At the DFT-PBEsol level, a free-standing 2D crystal of GaSbSeTe2 shows an average nearest-neighbor distance of 2.823 angstrom, an out-of-plane distance between the outermost atoms of 6.593 angstrom, a cell length a of 4.033 angstrom and an average distance from the Ga site to its 6 nearest neighbors of 2.777 angstrom.

According to DFT-PBE, hexagonal WC (space group P-6m2) has a crystallographic density Dx of 15.47 g/cm^3, an average nearest-neighbor distance of 2.207 angstrom, a cell length a of 2.920 angstrom, a length of lattice vector c of 2.847 angstrom and an average distance from the W site to its 6 nearest neighbors of 2.207 angstrom. Measurements on it find a density of 15630 kg/m³ (hexagonal) and a = 2.9, c = 2.828 Å (WC type).

According to DFT (r2SCAN), cubic Sn3Sb4 (space group Fd-3m, cubic) (at a pressure of 3 GPa) has an electronic density of states near the Fermi level (within about 0.4 eV) of 0.584 states/eV per atom.

At the DFT (r2SCAN) level, orthorhombic KYHf2O6 (space group Amm2, orthorhombic) (lattice fixed to that of KLaHf2O6) shows an average nearest-neighbor distance of 2.136 angstrom and an average distance from the Y site to its 11 nearest neighbors of 2.746 angstrom.

At the PET-OMAD-S (machine-learned potential) level, cubic PbSi (space group Fm-3m, cubic) shows an energy difference ΔE with respect to the I-4m2 phase of -14.48 meV/atom.

According to DFT-PBE, CsCl-type SbIn (space group Pm-3m) has a crystallographic density Dx of 7.143 g/cm^3, an average nearest-neighbor distance of 3.293 angstrom, a cell length a of 3.803 angstrom and an average distance from the Sb site to its 8 nearest neighbors of 3.293 angstrom. When SbIn (cubic, F-43m) is measured, the density is 5.78 g/cm³.

At the PBE+D3(BJ) level, orthorhombic W3MoSe4Te4 (space group Pmm2, orthorhombic) shows a cell length a of 3.394 angstrom, a b-axis lattice constant of 13.40 angstrom, a length of lattice vector c of 5.864 angstrom, a crystallographic density Dx of 9.178 g/cm^3, an average nearest-neighbor distance of 2.596 angstrom and a smallest first-neighbour distance of molybdenum of 2.547 angstrom.

According to DFT-PBE, L12 AgPt3 (space group Pm-3m, cubic) (-3% [001] uniaxial strain) has an average volume per atom of 16.0 Å³/atom. Experiment gives unstrained AgPt3 (Pm-3m) a volume of 14.83 Å³/atom (diffraction).

At the MACE-MPA-0 (machine-learned potential) level, trigonal ordered Sc0.5In0.5N (space group P3m1, trigonal) (ε_biax = +2.4% in the (0001) plane) shows an average volume per atom of 15.5 Å³/atom.

At the DFT-PBE level, FeSi-type manganese monosilicide shows a cell length a of 4.528 angstrom, a crystallographic density Dx of 5.938 g/cm^3, an average nearest-neighbor distance of 2.287 angstrom, a smallest first-neighbour distance of silicon of 2.287 angstrom and a distance from Si to its farthest first-shell neighbor of 2.800 angstrom. As measured, it has a = 4.548 Å (B20 (FeSi type)) and a density of 5.85 g/cm³ (cubic, theoretical density).

According to PET-OMAD-S (machine-learned potential), Ge3SiO8 (space group C2/m) has an average volume per atom of 9.0 Å³/atom.

According to DFT (LDA), cubic magnesium arsenide (space group Pn-3m, cubic) (+2.4% equibiaxial strain in (001), other strain components zero) has an E(ε) − E(0) of 10.20 meV/atom and a half-trace of the in-plane stress tensor (compression negative) of 2.868 GPa.